- CdHg4Te5 (I-4m2): DFT-PBEsol (remark: doubtful: two programs disagree under PBEsol) average lattice thermal conductivity at 300 K 1.377 W m⁻¹ K⁻¹, κ_ph(300 K) perpendicular to the c axis 1.473 W m⁻¹ K⁻¹, average lattice thermal conductivity of the isotopically pure crystal at 300 K 1.381 W m⁻¹ K⁻¹
- Ti4V2CN5 (P3m1): DFT (r2SCAN) ρ_ph(300 K) in the ab plane 97.20 micro-ohm cm, phonon resistivity ρ_ph parallel to c at T = 300 K 98.89 micro-ohm cm, electron-phonon coupling parameter 0.511, electron mean free path at 300 K 2.657 nm
- Pb₂O₃ (P2₁/c, no. 14), at 8 GPa: DFT-PBEsol frequency of the lowest Γ-point optical mode (negative values denote imaginary frequencies) 46.45 cm⁻¹
- Zr₂MoS₆ (C2/m, no. 12): rVV10 total magnetic moment per atom 0.18 μB/atom
- Sr₂MnO₃ (Immm, no. 71): DFT (r2SCAN) (remark: without LO-TO splitting) highest phonon wavenumber at q = 0 (without LO–TO splitting) 537 cm⁻¹
- r-BS (R-3m, no. 166): rev-vdW-DF2 (remark: without LO-TO splitting) highest phonon wavenumber at q = 0 (without LO–TO splitting) 1031 cm⁻¹ [experiment: highest zone-centre phonon 1047 cm⁻¹ (rhombohedral, gamma-GaS type, powder, 300 K, Raman spectroscopy)]
- ordered KLiSe₀.₅Te₀.₅ (P4mm, no. 99): PET-OMat-S (machine-learned potential) incompressibility 21 GPa
- SrCa₂Zr₃N₆ (C2/m, no. 12): DFT (LDA) (remark: doubtful: it includes the strain energy of another functional's geometry) enthalpy of formation -1.83 eV per atom
- Hf₂SnPtS₈ (C2/m, no. 12): hybrid DFT (HSE06) computed band-gap energy 1.47 eV
- CaRuNiGa2 (I-4m2): MS-PBEl enthalpy of formation -0.38 eV per atom
- ordered SnS₀.₅Se₀.₅Te (C2, no. 5): vdW-DF3-opt1 CBM effective mass 0.08 mₑ
- Au₃Al₂RhS₆ (C2/m, no. 12): hybrid DFT (HSE06) (remark: doubtful: it includes the strain energy of another functional's geometry) mixing energy relative to AuRhS₂ and AuAlS₂ in the R-3m structure -29.24 meV atom⁻¹